DFT-r2SCAN gives a randomly substituted solid solution of Cu2Hg0.5Mn0.5SiSe4 (space group Pmn2_1) a formation energy per atom of -0.43 eV/atom. r2SCAN+U gives a random alloy of Fe1.75In0.25O3 (space group R-3c) a formation energy per atom of -1.71 eV/atom. DFT-r2SCAN gives a randomly substituted solid solution of (In0.104Ga0.896)2O3 (space group R-3c) a formation energy per atom of -2.02 eV/atom. r2SCAN+rVV10 predicts that Hg2 Se1 Te1 (space group I-42d) has a formation energy per atom of -0.19 eV/atom. r2SCAN+rVV10 gives KSn2Br6 (space group C2/m) a formation energy per atom of -1.01 eV/atom. r2SCAN+rVV10 gives a random alloy of InP0.244As0.756 (space group F-43m) a formation energy per atom of -0.36 eV/atom. DFT-r2SCAN gives a randomly substituted solid solution of V0.75Nb0.25Pt2 (space group Immm) a formation energy per atom of -0.65 eV/atom. DFT-r2SCAN predicts that a randomly substituted solid solution of Mo0.881Cr0.119Si2 (space group P6_222) has a formation energy per atom of -0.41 eV/atom. DFT-r2SCAN predicts that a randomly substituted solid solution of Ga0.938Fe0.062P (space group F-43m) has a formation energy per atom of -0.48 eV/atom. DFT-r2SCAN predicts that a randomly substituted solid solution of Ba3VPO8 (space group R-3m) has a formation energy per atom of -3.15 eV/atom. r2SCAN+rVV10 predicts that a randomly substituted solid solution of Bi2Sb2GeTe7 (space group P-3m1) has a formation energy per atom of -0.17 eV/atom. DFT-r2SCAN gives Al1 C3 Ti4 (space group P6_3/mmc) a formation energy per atom of -0.91 eV/atom. r2SCAN+rVV10 predicts that S3 Sb4 (space group R-3m) has a formation energy per atom of -0.15 eV/atom. DFT-r2SCAN gives a random alloy of Ba5Nb3.5Ta0.5O15 (space group P-3m1) a formation energy per atom of -3.22 eV/atom. DFT-r2SCAN gives YbAu4 (space group I4/m) a formation energy per atom of -0.55 eV/atom. DFT-r2SCAN predicts that a randomly substituted solid solution of V0.75Mg0.25B2 (space group P6/mmm) has a formation energy per atom of -0.62 eV/atom. DFT-r2SCAN gives hexagonal GeO2 a formation energy per atom of -1.76 eV/atom. Experiment gives it a formation enthalpy of -550 kJ/mol (298 K, thermochemical tables). r2SCAN+rVV10 gives a random alloy of Pb0.5Mn0.5S (space group Fm-3m) (remark: The cell didn't keep the structure that is given, since its atoms lie 0.36 Å (rms) from their sites, so its values are those of a distorted form) a formation energy per atom of -0.80 eV/atom. r2SCAN+rVV10 gives a random alloy of Cd0.743Mg0.257Te (space group F-43m) a formation energy per atom of -0.65 eV/atom. DFT-r2SCAN predicts that a randomly substituted solid solution of Cu2ZnSiSe0.417S3.583 (space group Pmn2_1) has a formation energy per atom of -0.66 eV/atom. DFT-r2SCAN predicts that Hf1 Nb1 P1 (space group Pnma) has a formation energy per atom of -1.13 eV/atom. r2SCAN+U gives Ni3 O16 P4 Sn1 (space group Pm) a formation energy per atom of -1.96 eV/atom. DFT-r2SCAN gives P3 Pd1 (space group Im-3) a formation energy per atom of -0.29 eV/atom. DFT-r2SCAN predicts that Au2 Mg1 O4 Pt1 (space group P2/m) has a formation energy per atom of -1.07 eV/atom.